DFT results

MACE-MPA-0 (machine-learned potential) predicts that orthorhombic MnFe₂Co in Pmmm, #47 has a VRH shear modulus G of 83.23 GPa, an E_Hill of 213.7 GPa, a Voigt-Reuss-Hill Poisson ratio ν_VRH of 0.284, a v_L (polycrystal) of 5.849 km s⁻¹, a speed of sound (shear waves, polycrystal) of 3.214 km s⁻¹ and an elastic Debye temperature θ_D of 470.9 K.
SevenNet-l3i5 (machine-learned potential) gives hexagonal Pd₄GeTi in P6̄m2, #187 a VRH shear modulus G of 15.56 GPa, an E_Hill of 45.15 GPa, a C11 of 212.5 GPa, a C12 of 202.0 GPa, a C13 of 102.2 GPa and a C33 of 189.5 GPa.
PET-OMat-S (machine-learned potential) predicts that monoclinic Ga₅Sb₄Bi in Cm, #8 has a VRH shear modulus G of 26.74 GPa, an E_Hill of 65.87 GPa, a Voigt-Reuss-Hill Poisson ratio ν_VRH of 0.232, a v_L (polycrystal) of 3.684 km s⁻¹, a speed of sound (shear waves, polycrystal) of 2.176 km s⁻¹ and an elastic Debye temperature θ_D of 229.2 K.
SevenNet-l3i5 (machine-learned potential) predicts that ZnSiPSb in I212121 has a VRH shear modulus G of 26.68 GPa and an E_Hill of 70.09 GPa.
PET-MAD-S 1.6 (machine-learned potential) predicts that tetragonal ordered Ga₀.₇₅Al₀.₂₅Sb in P4̄m2, #115 has a VRH shear modulus G of 27.53 GPa, an E_Hill of 69.63 GPa, a C11 of 91.44 GPa, a C12 of 19.14 GPa, a C13 of 37.22 GPa and a C33 of 74.01 GPa.
MACE-MPA-0 (machine-learned potential) gives rhombohedral Cu₄PbP₁₀ in R3m, #160 a VRH shear modulus G of 26.36 GPa, an E_Hill of 71.36 GPa, a C11 of 113.6 GPa, a C12 of 60.87 GPa, a C13 of 59.59 GPa and a C33 of 149.0 GPa.
PET-MAD-S 1.6 (machine-learned potential) gives tetragonal ordered Hg₀.₈Zn₀.₂Se in I4̄m2, #119 a VRH shear modulus G of 16.32 GPa, an E_Hill of 44.06 GPa, a C11 of 73.48 GPa, a C12 of 28.12 GPa, a C13 of 43.52 GPa and a C33 of 65.14 GPa.
rev-vdW-DF2 predicts that zinc-blende BP has a VRH shear modulus G of 162.5 GPa, an E_Hill of 366.6 GPa, a C11 of 340.9 GPa, a C12 of 75.84 GPa and a C44 of 186.3 GPa. Measurements on it find a shear modulus of 136 GPa, a Young's modulus of 324 GPa, a C11 of 315 GPa (293 K), a C12 of 100 GPa (zincblende, 298 K, Brillouin scattering) and a C44 of 160 GPa (zincblende, 298 K, Brillouin scattering).
PET-MAD-S 1.6 (machine-learned potential) predicts that B2AlP2As in P3m1 has a VRH shear modulus G of 87.14 GPa, an E_Hill of 207.0 GPa, a C11 of 221.2 GPa, a C12 of 38.78 GPa, a C13 of 46.24 GPa and a C33 of 300.8 GPa.
MACE-MPA-0 (machine-learned potential) gives In4GaNSb4 in Cm a VRH shear modulus G of 18.80 GPa, an E_Hill of 49.79 GPa, a Voigt-Reuss-Hill Poisson ratio ν_VRH of 0.325, a v_L (polycrystal) of 3.537 km s⁻¹, a speed of sound (shear waves, polycrystal) of 1.803 km s⁻¹ and an elastic Debye temperature θ_D of 194.5 K.
MACE-MPA-0 (machine-learned potential) predicts that orthorhombic WMoPdSi₃ in Amm2, #38 has a VRH shear modulus G of 75.59 GPa, an E_Hill of 202.9 GPa, a Voigt-Reuss-Hill Poisson ratio ν_VRH of 0.342, a v_L (polycrystal) of 5.818 km s⁻¹, a speed of sound (shear waves, polycrystal) of 2.852 km s⁻¹ and an elastic Debye temperature θ_D of 395.6 K.
PBEsol gives trigonal ordered HgSe₀.₅Te₀.₅ in P3m1, #156 (remark: doubtful) a VRH shear modulus G of 12.66 GPa, an E_Hill of 34.76 GPa, a C11 of 62.43 GPa, a C12 of 40.73 GPa, a C13 of 31.41 GPa and a C33 of 76.88 GPa.
MACE-MPA-0 (machine-learned potential) gives rhombohedral HfWCTi in R3m, #160 a VRH shear modulus G of 51.60 GPa, an E_Hill of 139.9 GPa, a C11 of 295.2 GPa, a C12 of 115.7 GPa, a C13 of 92.49 GPa and a C33 of 265.8 GPa.
PET-OMAD-S (machine-learned potential) gives rhombohedral MgGeN₂ in R3m, #160 a VRH shear modulus G of 66.73 GPa, an E_Hill of 172.2 GPa, a C11 of 249.4 GPa, a C12 of 97.94 GPa, a C13 of 61.03 GPa and a C33 of 293.2 GPa.
PET-OMat-S (machine-learned potential) gives trigonal InGaAlAs₃ in P3m1, #156 a VRH shear modulus G of 31.89 GPa, an E_Hill of 80.60 GPa, a C11 of 104.1 GPa, a C12 of 34.99 GPa, a C13 of 29.94 GPa and a C33 of 113.9 GPa.
PET-OMAD-S (machine-learned potential) predicts that rhombohedral ordered Cd₀.₇₅Mg₀.₂₅S₀.₃₇₅Se₀.₆₂₅ in R3m, #160 has a VRH shear modulus G of 34.14 GPa, an E_Hill of 88.23 GPa, a C11 of 114.3 GPa, a C12 of 46.65 GPa, a C13 of 50.62 GPa and a C33 of 111.8 GPa.
PBE predicts that clausthalite (PbSe) has a VRH shear modulus G of 27.45 GPa, an E_Hill of 68.92 GPa, a C11 of 116.3 GPa, a C12 of 12.28 GPa and a C44 of 17.36 GPa. In the lab, PbSe (Fm-3m) shows a shear modulus of 25.4 GPa, a Young's modulus of 64.8 GPa, a C11 of 123.7 GPa (300 K), a C12 of 19.7 GPa (rock salt, 77.4 K) and a C44 of 15.9 GPa (300 K).
PET-OMat-S (machine-learned potential) predicts that Lu2Pd2Sn in P4/mbm has a VRH shear modulus G of 36.77 GPa, an E_Hill of 97.25 GPa, a C11 of 132.8 GPa, a C12 of 73.05 GPa, a C13 of 70.60 GPa and a C33 of 127.9 GPa.
LDA gives tetragonal ordered GaAs₀.₅Sb₀.₅ in P4̄m2, #115 (with the lattice vectors of In₂AsSb) a VRH shear modulus G of 26.40 GPa, an E_Hill of 55.38 GPa, a C11 of 58.10 GPa, a C12 of -2.91 GPa, a C13 of 5.74 GPa and a C33 of 50.78 GPa.
MACE-MPA-0 (machine-learned potential) gives LiZnP in F-43m (on the lattice of LiZnAs) a VRH shear modulus G of 30.28 GPa, an E_Hill of 71.93 GPa, a C11 of 83.24 GPa, a C12 of 15.92 GPa, a C44 of 28.22 GPa and a Voigt-Reuss-Hill Poisson ratio ν_VRH of 0.188.
PBE predicts that Al2AsBi in P3m1 (remark: doubtful: the k-mesh, or the interpolation on it, may be too coarse) has a VRH shear modulus G of 23.79 GPa, an E_Hill of 61.49 GPa, a C11 of 81.08 GPa, a C12 of 41.76 GPa, a Voigt-Reuss-Hill Poisson ratio ν_VRH of 0.292 and a v_L (polycrystal) of 4.028 km s⁻¹.
EAM (force field) predicts that CoCu in P4/nmm has a VRH shear modulus G of 57.06 GPa, an E_Hill of 150.2 GPa, a C11 of 242.5 GPa, a C12 of 56.05 GPa, a C13 of 113.9 GPa and a C33 of 170.8 GPa.
PBEsol predicts that monoclinic H₄MnO₂Cl₂ in C2/m, #12 (remark: not the ground state) has a VRH shear modulus G of 6.36 GPa, an E_Hill of 17.28 GPa, a largest single-site spin moment (m_max) of 4.037 μB, a Voigt-Reuss-Hill Poisson ratio ν_VRH of 0.358, a v_L (polycrystal) of 3.513 km s⁻¹ and a speed of sound (shear waves, polycrystal) of 1.654 km s⁻¹.
PET-MAD-S 1.6 (machine-learned potential) predicts that Sc2Zr2Al3 in P6/mmm has a VRH shear modulus G of 57.03 GPa, an E_Hill of 136.2 GPa, a C11 of 152.0 GPa, a C12 of 18.64 GPa, a C13 of 43.24 GPa and a C33 of 154.9 GPa.
PBE+D3(BJ) gives trigonal ordered InTe₀.₂₅Se₀.₅S₀.₂₅ in P3m1, #156 a VRH shear modulus G of 14.10 GPa, an E_Hill of 35.94 GPa, a C11 of 60.18 GPa, a C12 of 19.39 GPa and a C13 of 13.03 GPa.
SevenNet-l3i5 (machine-learned potential) predicts that tetragonal MgInCH in P4/mmm, #123 has a VRH shear modulus G of 32.04 GPa, an E_Hill of 83.35 GPa, a C11 of 121.9 GPa, a C12 of 7.53 GPa, a C13 of 52.50 GPa and a C33 of 211.0 GPa.
r2SCAN gives Y2O3 in P-4m2 a VRH shear modulus G of 47.94 GPa, an E_Hill of 126.6 GPa, a C11 of 199.4 GPa, a C12 of 109.5 GPa and a C13 of 56.68 GPa. Experiment gives Y2O3 (Ia-3) a shear modulus of 69.6 GPa (ceramic, 298 K, extrapolated to zero porosity). Experiment gives Y2O3 (cubic, Ia-3) a Young's modulus of 179 GPa (ceramic).
PET-OMAD-S (machine-learned potential) predicts that orthorhombic NbMoSi₄ in Cmme, #67 has a VRH shear modulus G of 130.1 GPa, an E_Hill of 313.9 GPa, a Voigt-Reuss-Hill Poisson ratio ν_VRH of 0.206, a v_L (polycrystal) of 7.639 km s⁻¹, a speed of sound (shear waves, polycrystal) of 4.648 km s⁻¹ and an elastic Debye temperature θ_D of 636.7 K.
SevenNet-l3i5 (machine-learned potential) predicts that tetragonal CaSnHf₂O₆ in P4/mmm, #123 has a VRH shear modulus G of 80.86 GPa, an E_Hill of 208.8 GPa, a C11 of 337.2 GPa, a C12 of 82.03 GPa, a C13 of 82.34 GPa and a C33 of 330.5 GPa.
PET-OMAD-S (machine-learned potential) gives Al3As2Sb in Cm a VRH shear modulus G of 33.00 GPa and an E_Hill of 83.69 GPa.
PET-OMAD-S (machine-learned potential) gives monoclinic ordered Ta₀.₅Nb₀.₅Si₀.₇₅Ge₀.₂₅ in Pm, #6 a VRH shear modulus G of 62.20 GPa, an E_Hill of 166.5 GPa, a Voigt-Reuss-Hill Poisson ratio ν_VRH of 0.339, a v_L (polycrystal) of 5.266 km s⁻¹, a speed of sound (shear waves, polycrystal) of 2.602 km s⁻¹ and an elastic Debye temperature θ_D of 345.7 K.
LDA gives Na3BiO4 in I-42m a VRH shear modulus G of 12.65 GPa, an E_Hill of 35.04 GPa, a C11 of 56.00 GPa, a C12 of 48.61 GPa and a C13 of 47.59 GPa.